First-principles data

- WMoGe2Si2 [Cm], (010) surface, 9.8 Å film: PBE DOS near EF (about ±0.2 eV) 0.585 states/eV per atom
- zircon-type ZrSiO4(100), 9.9 Å film: PBEsol VBM depth below vacuum 7.50 eV
- SnPb3Te2Se2, sheet: PET-OMat-S (machine-learned potential) highest phonon frequency at q = 0 for the cell used in the calculation 167.0 cm-1
- ordered Mg0.5Zn0.5Se0.25Te0.75 [Pmm2]: PBE K0 41 GPa
- CaAsTe3 [R-3]: PBE+D3(BJ) calculated bandgap energy 0.81 eV
- WTe2 [Pmn21], sheet, 1 layer: PBE+D3(BJ) DOS near EF (about ±0.2 eV) 0.174 states/eV per atom
- PbSnBr2I2 [R3m], neutral antisite Br on the I sublattice (Br_{I}) (next to 3 Sn), 24-atom cell, from the pure elements: PBE (remark: doubtful: it includes the strain energy of another functional's geometry) E_f -0.36 eV
- ordered Sn0.5Si0.5O2 [Pmn21]: RPBE (remark: doubtful: it includes the strain energy of another functional's geometry) formation energy per atom -1.76 eV per atom
- rhombohedral LaAlO3 [R-3c], (11-20) surface, 8.0 Å film: PBE+D3 VBM depth below vacuum 6.21 eV
- orthorhombic diantimony triselenide [Pnma]: r²SCAN+D3(BJ) a 12.01 Å, length of lattice vector b 3.984 Å, unit-cell parameter c 11.58 Å; vs experimental value: a = 11.77, b = 3.962, c = 11.62 Å (diffraction, on the paper's own axes)
- RhPt(101) [P4/mmm], 11.3 Å film: LDA DOS near EF (about ±0.2 eV) 1.905 states/eV per atom
- tetragonal monostrontium ruthenate [I4/mcm]: r²SCAN (remark: doubtful: it includes the strain energy of another functional's geometry) formation energy per atom -2.08 eV per atom
- Nb2AsP [Imm2]: PET-MAD-S 1.6 (machine-learned potential) arithmetic mean of the Voigt and Reuss shear moduli 92.85 GPa, VRH-averaged elastic modulus E 234.1 GPa
- TiO2 [Pnma], N substituting for O (2-fold site), 1 in 16: PBE (remark: doubtful) total magnetization of the cell 1 μ_B
- Ag2In3(0001) [P-3m1], 11.7 Å film: PBEsol DOS near EF (about ±0.2 eV) 0.404 states/eV per atom
- TiCrN2 [P4/mmm], Mn atom occupying a Cr lattice site (Mn_{Cr}), 1 in 8: r²SCAN DOS near EF (about ±0.4 eV) 0.303 states/eV per atom, spin polarization ratio near the Fermi energy -18.22 %, total magnetization of the cell 22.16 μ_B, maximum spin magnetic moment on a single atom 3.923 μ_B
- VReSe2S2, sheet: PBE (remark: doubtful) VBM depth below vacuum 5.34 eV
- molybdenum(IV) oxide(001) [Fd-3m], 8.1 Å film: PBEsol VBM depth below vacuum 4.36 eV
- Si5C3Sn2 [Imm2]: PBEsol formation energy per atom 0.73 eV per atom
- KCrP2S7 [C2]: PBE a 8.641 Å, length of lattice vector b 9.792 Å, unit-cell parameter c 6.592 Å, conventional-cell β 97.03 deg; vs experimental value: a = 8.515, b = 9.585, c = 6.305 Å (X-ray diffraction, on the paper's own axes)
- RhCoAs [Pnma], (010) surface, 7.6 Å film: PBE mean nearest-neighbour (NN) spacing 2.369 Å, height difference between the highest and lowest nuclei in the film 5.905 Å, separation of the closest pair of atoms 2.306 Å
- ordered Sn0.25Ge0.5Si0.25O2 [Cmm2]: HSE06 calculated largest Eg near the Fermi energy 3.259 eV, calculated energy separation between the highest filled and lowest empty states 3.259 eV
- Ti2CN [Cmmm], (010) surface, 17.0 Å film: r²SCAN work function φ 3.45 eV
- ordered In0.5Al0.5N(110) [I-42d], 10.0 Å film: PBE+rVV10L calculated min. direct gap 1.179 eV; vs experimental value: In0.5Al0.5N (alloy, wurtzite, P63mc): optical gap 2.56 eV (film, sputtered on sapphire, degenerate n-type 10^20-10^21 cm-3, Burstein-Moss shifted)